| Crystal | Symmetry | Case | Theory | Remark | Result | measured |
|---|---|---|---|---|---|---|
| CsCNS | Pnma | B substituting for C, 12.5% B | PBEsol | - | lattice parameter a 7.931 angstrom; lattice constant b 6.242 angstrom; unit cell dimension c 8.274 angstrom; mean shortest interatomic distance from the doping site 1.316 angstrom; relative change in volume per atom -0.074 % | - |
| B2 IrAl | - | neutral H interstitial (Hᵢ), supercell of 32 atoms, under aluminum-rich conditions | PBEsol | - | defect formation enthalpy ΔHf 1.52 eV | - |
| scandium sesquitelluride | R3̄m | - | PBE+D3(BJ) | - | lattice parameter a 4.063 angstrom; unit cell dimension c 29.84 angstrom; ρ_calc 5.519 g cm⁻³; mean nearest-neighbour distance 2.859 angstrom; mean interlayer distance 9.946 angstrom | Sc2Te3 (hexagonal): density = 5.29 g/cm³ (298 K) |
| 6H-CdI2 | P-3m1 | sheet, 4 layers | PET-OMat-S+D3(BJ) (machine-learned potential) | - | cleavage energy 0.22 J/m2 | - |
| AlIn₃N₄ | P4̄3m | Ge incorporated on the Al sublattice (Ge_{Al}), substituted fraction x = 1/4 | r2SCAN | - | lattice parameter a 4.848 angstrom; average distance from the dopant site to its 4 nearest neighbors 1.901 angstrom; relative change in volume per atom 0.892 % | - |
| Ag₂InGaS₄ | I4̄ | neutral Ag-on-Ga antisite (Ag_{Ga}), 32-atom supercell | PBE | doubtful | total spin moment ms of the cell 0.126 μB; maximum local spin moment 0.010 μB | - |
| normal spinel magnesium orthostannate | Fd3̄m | - | PBEsol | - | formation energy from the elements -2.35 eV per atom | - |
| BaSrCl4 | P4/mmm | (101) surface, 12.3 Å film | HSE06@PBE | - | computed bandgap 6.53 eV | - |
| CuSn₄ | Ccce | (110)-oriented surface, film thickness 5.6 Å | PBEsol | doubtful | electronic density of states near the Fermi level (within about 0.2 eV) 0.418 states/eV per atom | - |
| ThPt₂Si₂ | P4/nmm | neutral Si self-interstitial (Siᵢ), 30-atom supercell | r2SCAN | - | maximum host-atom displacement 0.895 angstrom | - |
| ZrGa2-type TiAl₂ | - | (010)-oriented surface, film thickness 6.0 Å | PBE | - | work function 4.23 eV | - |
| Cu4Zn2HfTiSe8 | C2 | - | PBEsol | - | volume per atom 22.0 Å³ per atom | - |
| AlBN₂ | Cm | (010)-oriented surface, film thickness 6.8 Å | LDA | - | E_vac − E_VBM 4.85 eV | - |
| carborundum | R3m | Bi incorporated on the Si sublattice (Bi_{Si}), (111)-oriented, in-plane biaxial strain of +2%, 1 of 16 sites doped | PBEsol+D3 | doubtful | total spin moment ms of the cell 0.155 μB; maximum local spin moment 0.003 μB | - |
| C49 titanium disilicide | Cmcm | (001)-oriented surface, film thickness 8.9 Å | PBEsol | - | electronic density of states near the Fermi level (within about 0.2 eV) 0.360 states/eV per atom | - |
| Ru2Cu3Al5 | C2/m | (100) surface, 12.1 Å film | PBEsol | - | specific surface energy 2.31 J/m2 | - |
| Ca₂OsH₆ | Fm3̄m | (111)-oriented surface, film thickness 16.5 Å | PBE0@PBE | - | computed direct band gap 4.654 eV | - |
| TaNbW₂S₈ | Pmm2 | Sb incorporated on the W sublattice (Sb_{W}) (site 2 of 2), substituted fraction x = 1/4 | rev-vdW-DF2 | doubtful: it includes the strain energy of another functional's geometry | substitutional energy 4.61 eV | - |
| cubic germanium(II) sulfide | Fm3̄m | - | TPSS | - | volume per atom 20.0 Å³ per atom | GeS (Pnma): volume = 20.54 Å³/atom (diffraction) |
| RuPtCu2Al4 | Cmm2 | - | LDA | - | electronic density of states near the Fermi level (within about 0.4 eV) 0.098 states/eV per atom | - |
| FeCoPtNi | Pmm2 | - | PBEsol | - | lowest optical phonon frequency at Γ (imaginary shown as negative) 123.0 cm-1 | - |
| theta-aluminium oxide | - | (001)-oriented surface, film thickness 21.9 Å | PBE | - | E_vac − E_VBM 6.78 eV | - |
| Ge₃Si | P4̄m2 | - | HSE03 | - | computed bandgap 0.78 eV | - |
| In₂ScAlO₆ | R3 | - | r2SCAN | doubtful | directionally averaged hole effective mass (harmonic mean) 2.702 m_0 | - |